{"formula": "MgSn₅O₆", "sg": "P4mm", "case": "+2.4% biaxial strain in (001), no Poisson relaxation", "xc": "r2SCAN+D3(BJ)", "calculated VBM–CBM gap [eV]": 1.1}
{"formula": "barium yttrium niobate", "sg": "Fm-3m", "xc": "GW (G0W0@PBE)", "calculated VBM–CBM gap [eV]": 4.4, "experiment": "band gap = 3.8 eV (powder, diffuse reflectance)"}
{"formula": "Hg₂SSe", "sg": "P-4m2", "case": "using the Cd₂SSe cell parameters", "xc": "DFT-LDA", "calculated VBM–CBM gap [eV]": 0.0}
{"formula": "KSr₂AsBr₂", "sg": "P-6m2", "case": "using the KSr₂AsI₂ cell parameters", "xc": "HSE", "calculated VBM–CBM gap [eV]": 0.9}
{"formula": "Pb₂SSe", "sg": "Amm2", "xc": "rev-vdW-DF2", "calculated VBM–CBM gap [eV]": 0.7, "experiment": "PbS0.5Se0.5 (alloy, Fm-3m): band gap = 0.33 eV (300 K)"}
{"formula": "Ir11Ni", "sg": "P-6m2", "case": "at 4 GPa", "xc": "GGA-PBE", "calculated VBM–CBM gap [eV]": 0.0}
{"formula": "hexagonal lanthanum sesquioxide", "sg": "P-3m1", "case": "+2% [0001] uniaxial strain, lateral dimensions fixed", "xc": "HSE06@PBE", "calculated VBM–CBM gap [eV]": 5.8, "experiment": "unstrained La2O3 (P-3m1): band gap = 5.4 eV"}
{"formula": "Sc₃AlN₄", "sg": "Cmmm", "case": "-1.6% equibiaxial strain in (001)", "xc": "HSEsol", "calculated VBM–CBM gap [eV]": 1.1}
{"formula": "NaYIr₅Ag₅", "sg": "Cmm2", "case": "at 9 gigapascals", "xc": "r2SCAN+SOC", "calculated VBM–CBM gap [eV]": 0.0}
{"formula": "PtPdZn₂", "sg": "Pmmm", "case": "+2% equibiaxial strain in (001)", "xc": "r²SCAN", "calculated VBM–CBM gap [eV]": 0.0}
{"formula": "CsCl-type lithium auride", "case": "under +2.4% shear between [001] and [110]", "xc": "GGA-PBEsol", "calculated VBM–CBM gap [eV]": 0.0}
{"formula": "CdMgF₄", "sg": "Cmmm", "xc": "mBJ", "calculated VBM–CBM gap [eV]": 7.8}